TiPt$_{6}$Pd (space group #123)
functional: HISS
V/N: 15 A^3/atom

LaScRu (space group #129)
functional: PET-MAD-S 1.6 (machine-learned potential)
remark: doubtful: it relaxed to a cell whose proportions differ from the given one's by over 8%
minimum optical phonon frequency ω$_{min}$ at the Γ point (imaginary modes negative): 24.16 1/cm

Cs$_{4}$BaSr$_{3}$Bi$_{4}$ (space group #121), (001) in-plane biaxial strain of +1.6%
functional: PET-OMat-S (machine-learned potential)
remark: without LO-TO splitting
highest Γ-point phonon frequency: 122 1/cm

wurtzite InP (space group #186), (10$\bar{1}$0) in-plane biaxial strain of -3%
functional: PBEsol
V/N: 24 A^3/atom
expt.: unstrained InP (F-43m): volume 25.41 Å³/atom (diffraction)

LiBiOSe (space group #129), (001) in-plane biaxial strain of -0.75%
functional: PBEsol
static k value: 51

TlBiTe$_{2}$ (space group #160)
functional: MS2
theoretical minimum direct band gap: 0.550 eV

SrPtO$_{3}$ (space group #74), (100) biaxial strain, ε$_{∥}$ = +2%, ε$_{⊥}$ = 0
functional: HSE06
minimum optical phonon frequency ω$_{min}$ at the Γ point (imaginary modes negative): 107.1 1/cm

HfTaB2 (space group Amm2)
functional: MS-B86bl
ΔE$_{f}$: -0.8 eV atom⁻¹

MoP (space group #63)
functional: TM
theoretical electronic band gap: 0.0 eV
expt.: MoP (P-6m2): band gap 0 eV (a metal, no gap)

TiZr3SSe7 (space group P3m1)
functional: LDA (VWN)
density of states N(E) averaged over approximately E$_{F}$ ± 0.4 eV: 0.245 states/eV per atom

FeCo$_{4}$Ni (space group #156)
functional: r2SCAN
minimum optical phonon frequency ω$_{min}$ at the Γ point (imaginary modes negative): -62.29 1/cm

Rh$_{3}$In (space group #221)
functional: rev-vdW-DF2
minimum optical phonon frequency ω$_{min}$ at the Γ point (imaginary modes negative): 121.6 1/cm

NbVMn$_{2}$ (space group #225)
functional: PBEsol
ν$_{VRH}$: 0.310
speed of sound (longitudinal, polycrystalline): 6.868 km s⁻¹
polycrystalline shear wave velocity: 3.602 km s⁻¹
Debye temperature derived from elastic moduli: 514.7 K

HfTi$_{2}$C$_{3}$ (space group #164), at 15 GPa
functional: PBEsol
lattice parameter a: 3.587 Å
lattice parameter c: 12.87 Å
theoretical density: 7.184 g/cm3
mean distance to the closest neighbouring atom: 2.068 Å
shortest Ti nearest-neighbour distance: 2.062 Å
d$_{max}$ from Ti to its first coordination shell: 2.166 Å

FeAuF$_{6}$ (space group #148)
functional: PBE0
net magnetization: 0.4 μ_B/atom

Au$_{4}$Ge$_{4}$Bi$_{3}$Sb (space group #156)
functional: r2SCAN
theoretical density: 10.93 g/cm3
mean distance to the closest neighbouring atom: 2.697 Å
lattice parameter a: 8.038 Å
lattice parameter c: 4.961 Å
average distance between Bi and its 6 nearest neighbours: 3.006 Å
average distance between Sb and its 6 nearest neighbours: 2.945 Å

TaTiSi (space group #189)
functional: r2SCAN+rVV10
V/N: 16 A^3/atom

CuGaO$_{2}$ (space group #122)
functional: EV93
density of states N(E) averaged over approximately E$_{F}$ ± 0.2 eV: 0.540 states/eV per atom

Ca2Al3 (space group Fdd2)
functional: optB86b-vdW
ΔE$_{f}$: -0.3 eV atom⁻¹

BaCdSe$_{2}$ (space group #194)
functional: SCAN
orientationally averaged effective hole mass (harmonic average): 0.379 m_0

Cs$_{2}$Rb$_{2}$BeP$_{2}$ (space group #166)
functional: r2SCAN
theoretical electronic band gap: 1.3 eV

Ba$_{2}$O$_{8}$IBr$_{3}$ (space group #5)
functional: PBEsol
theoretical electronic band gap: 1.3 eV

N (space group #15), -2% [001] uniaxial strain
functional: HSE06+D3(BJ)
theoretical minimum direct band gap: 9.676 eV
expt.: N2 (Pa-3): optical gap 8.5 eV (film, 6 K, VUV absorption)

Pt$_{2}$AgCu$_{3}$ (space group #123)
functional: vdW-DF2
remark: doubtful: it includes the strain energy of another functional's geometry
ΔE$_{f}$: 0.0 eV atom⁻¹